Computed values

We ran DFT-PBE on SnO2 (P6222) and found that its average volume per atom is 23.3 A^3/atom. Experimentally, SnO2 (P42/mnm) has a volume of 11.91 Å³/atom (diffraction).
We ran optB86b-vdW on CoPdNi₂Ge₄ (#6) (-0.75% [100] uniaxial strain) and found that its computed energy band gap is 0.00 eV.
When InGaAlN₃ (#36) (external pressure of 10 GPa) is calculated with DFT-PBEsol, the computed energy band gap is 1.62 eV.
We ran DFT-PBE on niobium disilicide (#139) (lattice fixed to that of MoSi₂) (remark: without LO-TO splitting) and found that its ω_max(Γ) is 386 cm-1.
When In2SbBi (P4mm) (at 3 GPa) is calculated with PBE+D3(BJ), the average volume per atom is 26.7 A^3/atom.
When spinel magnesium gallate (-2% (001) biaxial strain) is calculated with DFT-PBE, the effective mass of electrons is 0.28 mₑ.
When SrTiN₂ (#129) (external pressure of 15 GPa) is calculated with DFT-PBEsol, the volume change is -9.030 %.
When YInGa2O6 (R3) is calculated with WC, the average volume per atom is 11.6 A^3/atom.
When Na2NiO2 (P-3m1) is calculated with PBE+U, the magnetic moment is 0.29 μB/atom.
We ran DFT-PBE on D03 Ni₃Sn and found that its average volume per atom is 13.1 A^3/atom. Experiment gives it a volume of 13.37 Å³/atom (diffraction).
We ran WC on Sc4In3N7 (R-3m) (R-3m order with 14% unlike pairs) and found that its heat of formation is -1.32 eV atom⁻¹.
We ran DFT-PBE on MgPbSSe (R3m) (-1.6% biaxial strain in the (11-20) plane) and found that its lowest Γ-point phonon frequency excluding acoustic modes (imaginary reported as negative) is 67.10 cm-1.